Task: estimate the r2SCAN+rVV10 result for NH4HCO2 (Pc, #7).
Answer: V/N 8.3 Å3/atom

Task: estimate the r2SCAN+rVV10 result for Sn4Pb3S8 (C2/m, #12).
Answer: V/N 26.4 Å3/atom

Task: estimate the DFT (r2SCAN) result for Fe2TaB (Cmcm, #63).
Answer: V/N 11.1 Å3/atom

Task: estimate the DFT (r2SCAN) result for PtRhNiMo (I-4m2, #119).
Answer: V/N 13.7 Å3/atom

Task: estimate the r2SCAN+rVV10 result for C10H12CuN8S2 (P21/c).
Answer: V/N 10.6 Å3/atom

Task: estimate the DFT (r2SCAN) result for Cs3NaRe6C6N6Se8 (Pmn21, #31).
Answer: V/N 23.7 Å3/atom

Task: estimate the DFT (r2SCAN) result for CoYSi2 (P21/m, #11).
Answer: V/N 16.1 Å3/atom

Task: estimate the DFT (r2SCAN) result for GaPdIrMg (Pmmm, #47).
Answer: V/N 14.4 Å3/atom

Q: What does r2SCAN+rVV10 give for C34H22N4O8 (P-1, #2)?
A: The V/N is 9.2 Å3/atom.

Task: estimate the r2SCAN+U+rVV10 result for CsInVBr6 (P312).
Answer: V/N 36.8 Å3/atom

Q: What does r2SCAN+rVV10 give for C18H16BrN (P-1)?
A: The V/N is 9.3 Å3/atom.

Q: What does DFT (r2SCAN) give for Pt6Mg8Sb (R-3, #148)?
A: The V/N is 18.6 Å3/atom.

Q: What does r2SCAN+rVV10 give for SmTlK2I6 (R3, #146)?
A: The V/N is 46.3 Å3/atom.

Q: What does DFT (r2SCAN) give for Pd4NaAs3 (Imm2, #44)?
A: The V/N is 17.8 Å3/atom.

Experiment gives C15H21Br3 (R3) a volume of 10.84 Å³/atom (296 K, diffraction).
Task: estimate the r2SCAN+rVV10 result for C15H21Br3 (R3, #146).
Answer: V/N 10.2 Å3/atom

Task: estimate the DFT (r2SCAN) result for Ni6CoTa2 (C2/m, #12).
Answer: V/N 11.9 Å3/atom